Formula & Space group & System & Functional & Remark & Result & measured \\
\hline
lithium magnesium arsenide (LiMgAs) & P4/nmm, #129 & - & PET-OMat-S (machine-learned potential) & - & cell volume per atom 17.6 Å³ per atom & - \\
Zr$_{4}$SSe$_{7}$ & - & 2D form, +1.5% in-plane biaxial strain & HSE06@PBE & - & electron affinity 4.66 eV & - \\
tantalum chromium nitride (TaCrN$_{2}$) & Imm2, #44 & - & PW91 & - & cell volume per atom 9.7 Å³ per atom & - \\
chromium manganese phosphide (CrMnP) & P4/nmm, #129 & - & PBE & - & cell volume per atom 11.7 Å³ per atom & - \\
strontium zirconium hafnium oxide (Sr$_{3}$ZrHf$_{2}$O$_{9}$) & P4/mmm, #123 & -3% (001) biaxial strain & PBEsol & - & E$_{strained}$ − E$_{unstrained}$ 34.81 meV atom⁻¹; direction-averaged in-plane stress σ$_{ip}$ (positive for tension) -14.26 GPa & - \\
terbium bismuth oxide (Tb$_{2}$BiO$_{2}$) & I4/mmm, #139 & +1.5% (100) biaxial strain & PBE & - & density of electronic states g(E) within roughly 0.2 eV on either side of the Fermi level 1.731 states/eV per atom; spin polarization P close to the Fermi level -92.68 %; maximum site-projected spin moment 5.747 μB; direction-averaged in-plane stress σ$_{ip}$ (positive for tension) 1.267 GPa & - \\
FeSeS & Pmn2$_{1}$, #31 & -2.4% (100) biaxial strain & HSE06 & - & calculated direct band gap 2.408 eV & - \\
vanadium sulfide (V$_{3}$S$_{4}$) & P6$_{3}$/m, #176 & uniaxial strain ε = +1.6% along [11$\bar{2}$0] & PBE & - & cell volume per atom 16.7 Å³ per atom & unstrained V3S4 (P63/m): volume = 16.99 Å³/atom (295 K, diffraction) \\
CaF2-type NiSi$_{2}$ & - & +2% (111) biaxial strain & PBE & - & min. optical phonon freq. at Γ (imag. as negative) 272.4 cm-1 & - \\
intermetallic PtAgCu$_{4}$ & Pm, #6 & - & EAM (force field) & without LO-TO splitting & highest phonon wavenumber at q = 0 (without LO–TO splitting) 254 cm-1 & - \\
Li3As & P63/mmc & - & PBEsol & - & E$_{f}$ -0.73 eV atom⁻¹ & formation enthalpy = -340 kJ/mol \\
Ta$_{4}$CN & P31m, #157 & - & SevenNet-0 (machine-learned potential) & - & G$_{H}$ 75.88 GPa; Young's modulus E in the Hill approximation 208.7 GPa; elastic stiffness c11 376.3 GPa; elastic stiffness c12 228.0 GPa; elastic stiffness c13 230.6 GPa; elastic stiffness c33 372.0 GPa & - \\
SiGe$_{5}$N$_{8}$ & I$\bar{4}$, #82 & +0.75% (001) biaxial strain & LAK & - & electron effective mass m* 0.26 m_0 & - \\
gallium aluminum arsenide (Ga$_{3}$AlAs$_{4}$) & P3m1, #156 & +1.5% (0001) biaxial strain & PBE0@PBE & - & calculated VBM–CBM gap 1.86 eV & Ga0.75Al0.25As (alloy, F-43m): band gap = 1.81 eV (film, 300 K, direct, reflectivity) \\
cadmium zinc indium oxide (CdZnIn$_{4}$O$_{8}$) & F$\bar{4}$3m, #216 & - & PBE & doubtful & orientationally averaged electronic relative permittivity ε$_{r}$,∞ 5.000; static refractive index n(0) averaged over directions 2.236 & - \\
intermetallic CoFe & C2/m, #12 & uniaxial strain ε = +4.5% along [010] & PBE & - & cell volume per atom 11.6 Å³ per atom & unstrained CoFe (Pm-3m): volume = 11.66 Å³/atom (diffraction) \\
hexagonal FeGe & - & - & PBE & - & magnetic moment 0.69 Bohr magnetons per atom & FeGe (cubic B20, P213): saturation moment per atom = 0.5 μB \\
Cs$_{2}$Mg$_{2}$SbBi & P4mm, #99 & - & PET-OMat-S (machine-learned potential) & without LO-TO splitting & highest phonon wavenumber at q = 0 (without LO–TO splitting) 234 cm-1 & - \\
rhenium copper chloride (ReCu$_{2}$Cl$_{6}$) & R$\bar{3}$, #148 & - & r2SCAN+rVV10 & not the ground state; doubtful & min. optical phonon freq. at Γ (imag. as negative) 52.54 cm-1 & - \\
CdFeOS & R3m, #160 & - & PBEsol & - & density of electronic states g(E) within roughly 0.2 eV on either side of the Fermi level 0.703 states/eV per atom; Fermi-surface average of v$_{F}$ 1.890 10⁵ m/s; spin polarization P close to the Fermi level -54.14 %; maximum site-projected spin moment 3.261 μB & - \\
Cu$_{3}$PS$_{4}$ & Pm, #6 & - & PET-OMAD-S (machine-learned potential) & without LO-TO splitting & highest phonon wavenumber at q = 0 (without LO–TO splitting) 449 cm-1 & Cu3PS4 (Pmn21): highest zone-centre phonon = 539 cm⁻¹ (298 K, A' mode, IR and Raman) \\
aluminum zirconium tantalum carbide (AlZrTaC$_{3}$) & C2/c, #15 & - & PW91 & - & calculated VBM–CBM gap 0.00 eV & - \\
barium strontium zirconium oxide (BaSrZr$_{2}$O$_{6}$) & Fm$\bar{3}$m, #225 & external pressure of 16 GPa & vdW-DF & - & m$_{h}$* (harmonic average over directions) 1.177 m_0 & - \\
ZnCdSeTe & P3m1, #156 & - & PBEsol+D3(BJ) & - & calculated VBM–CBM gap 0.65 eV & - \\
cobalt ruthenium silicide (Co$_{2}$RuSi$_{6}$) & Immm, #71 & - & RPBE & - & density of electronic states g(E) within roughly 0.2 eV on either side of the Fermi level 0.459 states/eV per atom & - \\
vanadium tungsten oxide (VWO$_{5}$) & I4mm, #107 & - & PBEsol & - & unit cell dimension a 5.087 Å; unit-cell edge length c 8.924 Å; theoretical density 4.526 g/cm³; average nearest-neighbor distance ⟨d$_{NN}$⟩ 1.813 Å; smallest first-neighbour distance of vanadium 1.786 Å; longest V–neighbour distance in the first coordination sphere 1.825 Å & - \\
Al$_{3}$PAs$_{2}$ & I$\bar{4}$m2, #119 & uniaxial strain ε = -0.75% along [100] & PET-OMat-S (machine-learned potential) & - & cell volume per atom 22.5 Å³ per atom & - \\
Pb3SeTe2 & P-6m2 & - & rev-vdW-DF2 & - & calculated VBM–CBM gap 0.53 eV & - \\
lanthanum bismuth lutetium oxide (LaBiLu$_{2}$O$_{6}$) & P3m1, #156 & external pressure of 2.5 GPa & PBE & - & unit cell dimension a 3.714 Å; unit-cell edge length c 11.90 Å; theoretical density 9.270 g/cm³; average nearest-neighbor distance ⟨d$_{NN}$⟩ 2.288 Å; Lu-site bond length averaged over the 4 nearest neighbours 2.189 Å & - \\
Al$_{8}$Te$_{2}$Se$_{5}$S & Pm, #6 & - & PBE+D3(BJ) & - & Al-site bond length averaged over the 4 nearest neighbours 2.510 Å & - \\
titanium chromium carbide (TiCrC$_{2}$) & R$\bar{3}$m, #166 & -0.75% (11$\bar{2}$0) biaxial strain & AM05 & - & density of electronic states g(E) within roughly 0.2 eV on either side of the Fermi level 0.470 states/eV per atom; Fermi-surface average of v$_{F}$ 2.953 10⁵ m/s & - \\
cuprite (Cu$_{2}$O) & - & -1.2% (111) biaxial strain & optB88-vdW & - & min. optical phonon freq. at Γ (imag. as negative) 40.80 cm-1 & - \\